DFT results

delta-AuSn (space group P6_3/mmc, no. 194) by optB88-vdW -> density of states within about 0.4 eV of the Fermi level 0.346 states/eV per atom
rhombohedral Ir3Rh3Pt (space group R-3, no. 148), (10-11) surface plane, thickness t = 11.2 Å by GGA-PBEsol -> density of states within about 0.2 eV of the Fermi level 1.299 states/eV per atom
Cs2KCuF6 double perovskite, O substituting for F (O_F), 1 in every 24 substituted by GGA-PBEsol -> calculated gap between filled and empty levels 0.000 eV
Al5P3As2, film, in (010) orientation,, ≈8-Å-thick layer, film plane {110} in the underlying cubic frame, outermost As exchanged for Sb by GGA-PBEsol -> ionization energy 5.41 eV
SrLaAs2O8 (space group I-4), neutral O vacancy (site 2 of 2), 24-atom cell, from the pure elements by HSE (remark: doubtful: it includes the strain energy of another functional's geometry) -> formation energy -3.28 eV
tetragonal CaIrSn (space group P4/nmm, no. 129), (100) surface plane, thickness t = 8.8 Å by GGA-PBEsol -> surface energy 0.98 J/m²
orthorhombic Li2SOH2 (space group Pmn2_1, no. 31) by HSE -> volume 11.1 Å³ per atom
monoclinic Sc2V3O8 (space group C2/m, no. 12), Cl substituting for O (Cl_O) (next to 1 Sc and 2 V), 1 in every 16 substituted by r²SCAN -> spin polarisation near the Fermi level 99.78 %, net spin moment of the cell 11 μB, largest spin moment on one atom 1.590 μB
TiNb, film, in (110) orientation,, around 14 angstroms thick, outermost niobium swapped out for tantalum by GGA-PBEsol -> mean distance to the nearest neighbour 2.722 Å, height between the outermost atoms 11.38 Å, distance from a replaced site to the nearest atom of the rest of the film 2.697 Å
rhombohedral MgHg3ZnTe5 (space group R3m, no. 160), (11-20) surface plane, thickness t = 6.8 Å by HSE -> mean distance to the nearest neighbour 2.731 Å, distance between the film's outermost nuclei 5.073 Å, shortest distance between two atoms 2.597 Å
tetragonal WCoPt2 (space group I4/mmm, no. 139), (100) surface plane, thickness t = 5.7 Å by HSE03 -> calculated band gap 0.00 eV
rhombohedral La2Zr3Zn2 (space group R3m, no. 160), (11-20) surface plane, thickness t = 5.1 Å by vdW-DF-cx -> density of states within about 0.2 eV of the Fermi level 1.278 states/eV per atom
monoclinic Y2Cr2CSi2 (space group C2/m, no. 12), Ge substituting for Si (Ge_Si), 1 in every 8 substituted by BEEF-vdW -> density of states within about 0.4 eV of the Fermi level 0.523 states/eV per atom
tetragonal Li2TlAsS4 (space group I-42m, no. 121) by LDA -> shear modulus (Hill average) 14.01 GPa, Young's modulus (Hill average) 37.28 GPa, elastic constant C11 71.29 GPa, elastic constant C12 38.86 GPa, elastic constant C13 21.66 GPa, elastic constant C33 42.58 GPa
B2 PdIn, Nb substituting for In (Nb_In), 1 in every 16 substituted by r²SCAN -> lattice constant a 3.267 Å, mean distance from the doped site to its 8 nearest neighbours 2.765 Å, change in volume per atom -0.069 %
SnI2O6F2 (space group P21) by HISS -> calculated band gap 5.79 eV; vs lab value: band gap 4.08 eV
Pt5S3Se6Te (space group P3m1), neutral S interstitial, 45-atom cell, from the pure elements by r2SCAN+D3(BJ) -> formation energy 0.76 eV
trigonal PuNiGa (space group P31m, no. 157) by PBEsol+SOC (remark: not the ground state) -> density of states within about 0.4 eV of the Fermi level 1.836 states/eV per atom, largest spin moment on one atom 4.421 μB, largest orbital moment on one atom, in size 2.720 μB
hexagonal Ag5Al (space group P-62m, no. 189), (10-10) surface plane, thickness t = 4.3 Å by HSEsol -> density of states within about 0.2 eV of the Fermi level 0.192 states/eV per atom
trigonal Hf3S4Se2 (space group P31m, no. 157) by r2SCAN+D3(BJ)+SOC (remark: doubtful: it includes the strain energy of another functional's geometry) -> formation energy -1.77 eV per atom
CoPd2Ni5 (space group Immm), (001) surface, 15.0 Å film by BEEF-vdW -> magnetic moment 0.70 μB per atom
InSbTe2 (space group P4/mmm), neutral Sb-on-In antisite, 32-atom cell, from the pure elements by optB88-vdW (remark: doubtful: it includes the strain energy of another functional's geometry) -> formation energy 0.73 eV
rhombohedral YInSe3 (space group R3c, no. 161), (11-20) surface plane, thickness t = 10.6 Å by GGA-PBEsol -> electron affinity 4.79 eV
Ta2Nb4C3N3 (space group P-3m1), S substituting for N (next to 6 Ta), 1 in 12 by GGA-PBEsol -> substitution energy 2.11 eV
rhombohedral RbEuS2 (space group R-3m, no. 166), As substituting for S (As_S), 1 in every 14 substituted by HISS (remark: doubtful: the run may have ended in a false, metastable or unconverged electronic or spin state) -> density of states within about 0.4 eV of the Fermi level 0.102 states/eV per atom, spin polarisation near the Fermi level 99.88 %
Ga6PAs3Sb2 (space group C2), Si substituting for Ga (next to 2 As, 1 P and 1 Sb), 1 in 24 by r2SCAN+SOC (remark: doubtful: it includes the strain energy of another functional's geometry) -> substitution energy 1.33 eV
monoclinic Sn2Mo2S5Se3 (space group Cm, no. 8), P substituting for S (P_S) (next to 3 Sn), 1 in every 15 substituted by HSEsol (remark: doubtful) -> net spin moment of the cell 0.000 μB, largest spin moment on one atom 0.228 μB
Ca2ScMoO6 (space group C2/m) by r²SCAN -> lattice constant a 9.523 Å, lattice constant b 5.608 Å, lattice constant c 5.571 Å
La2Pd3Zn4Al (space group P-4m2) by r²SCAN -> lattice constant a 4.138 Å, lattice constant c 11.33 Å
Ba3CaRu2O8Cl (space group P1), far pair by OFR2 -> density of states within about 0.4 eV of the Fermi level 0.581 states/eV per atom
tetragonal AgCu5P (space group P4/mmm, no. 123) by GGA-PBEsol -> density of states within about 0.4 eV of the Fermi level 0.348 states/eV per atom
trigonal LaIrCoO6 (space group P312, no. 149), neutral H interstitial (H_i), 27-atom simulation cell by GGA-PBEsol -> density of states within about 0.4 eV of the Fermi level 0.582 states/eV per atom, spin polarisation near the Fermi level -12.83 %, net spin moment of the cell 6.576 μB, largest spin moment on one atom 0.786 μB